Calculated properties

## In2PI (P-6m2), at 1 GPa
HSE06@PBE results
computed minimum direct band gap: 0.673 eV

## RuRe (P3m1)
optB86b-vdW results
electronic DOS in a window of about ±0.2 eV centered on the Fermi energy: 0.758 states/eV per atom

## CoAl (P-6m2)
rSCAN results
electronic DOS in a window of about ±0.2 eV centered on the Fermi energy: 0.496 states/eV per atom
Fermi velocity averaged over the Fermi surface: 5.189 10⁵ m/s
spin polarization P close to the Fermi level: -43.05 %
largest on-site spin moment: 1.044 μB

## BiScO3 (R3c)
PBEsol results
electron band mass: 0.73 m₀

## TaNSe (P2$_1$/c)
WC results
electronic DOS in a window of about ±0.4 eV centered on the Fermi energy: 0.153 states/eV per atom

## Sn$_5$SiGe$_6$ (P3m1), biaxial ε$_∥$ = +1%, (11$\bar{2}$0) plane
PBEsol results
(11$\bar{2}$0) out-of-plane strain: -0.854 %

## AlP (aluminium phosphide) (P6$_3$/mmc)
B3LYP results
computed VBM–CBM gap: 1.76 eV
experiment: AlP (F-43m): band gap = 2.45 eV (300 K)

## AgTaO$_3$ (silver tantalate) (R$\bar{3}$c), uniaxial strain ∥ [1$\bar{1}$00]: +1.5%
SevenNet-0 (machine-learned potential) results
atomic volume: 12.6 Å³/atom
experiment: unstrained AgTaO3 (R3c): volume = 12.10 Å³/atom (diffraction)

## CuPt-type In$_{0.5}$Ga$_{0.5}$As
PET-OMAD-S (machine-learned potential) results
atomic volume: 25.5 Å³/atom

## Hg$_5$La (P6/mmm)
PBE results
atomic volume: 27.2 Å³/atom

## Pb3HfZr2O9 (Cmmm)
PBE results
remark: doubtful
hole effective mass m$_h$* harmonically averaged over directions: 1.856 m₀

## Mg$_7$Li (P$\bar{6}$m2)
r2SCAN results
lowest ω$_{opt}$(Γ) (< 0 if imaginary): 105.9 cm-1

## ordered Hf$_{0.25}$Zr$_{0.25}$Ti$_{0.5}$Si (Pm), uniaxial strain ∥ [010]: +1.5%
PBEsol results
computed VBM–CBM gap: 0.00 eV

## Cu$_7$InO$_4$ (P2/m), uniaxial strain ∥ [001]: -1%
MACE-MPA-0 (machine-learned potential) results
strain-induced change in total energy: 0.133 meV per atom
uniaxial stress (+ tensile, − compressive): -0.298 GPa

## SnHfSe$_4$ (I4$_1$/a)
PBEsol results
atomic volume: 23.9 Å³/atom

## Mo4Se5Te3 (Pm)
HSEsol results
computed minimum direct band gap: 1.362 eV